Computed values

According to PBEsol, hafnium nitride (P63mc) has a N(E_F) of 0.709 states/eV per atom and an energy relative to the P63/mmc phase of 510.6 meV per atom.

According to PBE, SnPb2CGe2 (P3m1) has a crystallographic density D_x of 6.994 g/cm³, a mean nearest-neighbour distance of 2.496 angstrom, a cell length a of 4.233 angstrom, a unit-cell edge length c of 10.56 angstrom and a Pb-site bond length averaged over the 4 nearest neighbours of 2.654 angstrom.

According to SevenNet-l3i5 (machine-learned potential), LuYZrTa (Pmm2) has a V/N of 24.8 A^3/atom.

According to WC, CoAg (Cmmm) has a net magnetization of 0.88 μ_B/atom.

At the PBE level, cubic strontium fluoride (remark: without LO-TO splitting) shows a highest phonon wavenumber at q = 0 (without LO–TO splitting) of 272 1/cm. In the lab, it shows a highest zone-centre phonon of 383 cm⁻¹ (fluorite, 300 K).

At the PBE+D3(BJ) level, AlB5N6 (R32) (+0.8% uniaxial strain along [11-20]) shows a cell length a of 4.527 angstrom, a unit-cell edge length c of 19.28 angstrom, a crystallographic density D_x of 2.390 g/cm³, a mean nearest-neighbour distance of 1.488 angstrom, a shortest B–neighbor distance in the first coordination shell of 1.413 angstrom and a longest B bond length in the first coordination shell of 1.520 angstrom.

At the r²SCAN level, HfTi2Nb2N5 (R3m) (-1% uniaxial strain along [11-20]) shows an average DOS within approximately ±0.2 eV of the Fermi level of 0.363 states/eV per atom, a total energy per atom referenced to zero strain of 1.409 meV per atom and a σ_uniaxial (tensile > 0) of -4.065 GPa.

At the PBE level, ordered W0.5Mo0.5Co3 (P-6m2) (at 5 GPa) shows a volume change of -1.765 %.

According to PET-OMat-S (machine-learned potential), CeCu2Ge2 (I4/mmm) has a V/N of 17.6 A^3/atom.

According to PBEsol, L10 CoPt (P4/mmm) (at 6 GPa) has a volume change of -2.203 %.

According to SevenNet-0 (machine-learned potential), Hf2CoNi3Si4 (C222) (+1.5% biaxial strain in the (001) plane, other dimensions held) has a total energy per atom referenced to zero strain of 7.224 meV per atom and an average of the two in-plane principal stresses (tension taken as positive) of 5.503 GPa.

At the PBEsol level, ordered LaAl0.5In0.5Ge0.5Si0.5 (Imm2) (-1.5% uniaxial strain along [100]) shows a V/N of 23.6 A^3/atom.

At the PBE+D3(BJ) level, PdNiTe4 (P2/m) (+2.25% shear strain between [010] and [100]) shows a mean nearest-neighbour distance of 2.605 angstrom, a shortest Te–neighbor distance in the first coordination shell of 2.581 angstrom and a longest Te bond length in the first coordination shell of 2.698 angstrom.

At the GLLB-SC level, ordered Sn0.0625Ge0.0625Si0.875 (P-42m) shows a m_e* of 0.27 m_0.

According to PET-OMat-S (machine-learned potential), hcp iridium (P63/mmc) (at 15 GPa) has a V/N of 14.0 A^3/atom. In the lab, Ir (Fm-3m) at ambient pressure shows a volume of 14.15 Å³/atom (diffraction).

According to PBEsol, cubic strontium hafnate has a m_e* of 0.48 m_0.